lutetium nickel oxide Lu₂NiO₄ (#14); r²SCAN+U; calculated band gap: 3.44 eV
potassium sodium antimonide K₂NaSb (#194); HSEsol; calculated band gap: 0.97 eV
LiTaSi2N4 (P63/mmc); DFT-r2SCAN; calculated band gap: 0.00 eV
lanthanum heptatantalate (#188); evGW0; calculated band gap: 5.23 eV
CrHfNSe₂ (#166); r²SCAN+rVV10; calculated band gap: 0.32 eV
platinum indium telluride Pt₂In₂Te₅ (#147); r²SCAN+rVV10; calculated band gap: 0.00 eV
lithium iron fluoride Li₂FeF₄ (#5); r²SCAN+U; calculated band gap: 3.64 eV
Ni2Ir2S5 (I-4); r²SCAN+rVV10; calculated band gap: 0.00 eV
strontium iridium oxide Sr₃IrO₅ (#15); DFT-HSE06; calculated band gap: 1.42 eV
monoclinic GaAlO3 (C2/m); r²SCANh; calculated band gap: 5.01 eV [expt.: GaAlO3 (alloy, R-3c): band gap = 6.45 eV (film, XPS energy-loss onset)]
bismuth cobalt oxide Bi₂Co₂O₅ (#30); r²SCAN+U+rVV10; calculated band gap: 2.48 eV
NaBaGeTaO6 (F-43m); DFT-HSE06; calculated band gap: 5.25 eV